Calculated properties

BiSbSeTe2 (P2/m) was studied in r2SCAN+D3(BJ), where its volume per atom equals 31.9 A^3/atom. WMo (Pmm2) was studied in PBEsol, where its volume per atom equals 15.5 A^3/atom. Sc4InN5 (C2/m) was studied in PET-OMAD-S (machine-learned potential), where its volume per atom equals 11.4 A^3/atom. Cd₄S₂TeSe (Pm) was studied in r²SCAN, where its volume per atom equals 28.5 A^3/atom. In the lab, Sr2Ge (Pnma) shows a volume of 33.67 Å³/atom (diffraction). Within PBE, Co2Si-type distrontium germanide is found to have a volume per atom of 34.3 A^3/atom. Within PBEsol, lithium iron nitride (LiFeN) (P6₃mc) is found to have a volume per atom of 10.5 A^3/atom. Within LDA, Al₄B₄N₄AsP₃ (P6̄m2) is found to have a volume per atom of 14.2 A^3/atom. barium strontium lead oxide (BaSrPb₂O₆) (Imm2) was studied in AM05, where its volume per atom equals 15.4 A^3/atom. Within PET-OMAD-S (machine-learned potential), scandium indium aluminum nitride (Sc₄InAl₂N₇) (Cm) is found to have a volume per atom of 10.6 A^3/atom. Within GFN1-xTB (tight binding), ordered Si₀.₅Sn₀.₂₅Ge₀.₂₅ (P4̄m2) is found to have a volume per atom of 24.9 A^3/atom. yttrium aluminum nitride (Y₂AlN₃) (Immm) was studied in PBEsol, where its volume per atom equals 12.5 A^3/atom. In experiments on CuGaO2 (R-3m), the volume is 11.32 Å³/atom (diffraction). Within r2SCAN+D3(BJ)-ATM, 2H-copper gallium oxide is found to have a volume per atom of 10.8 A^3/atom.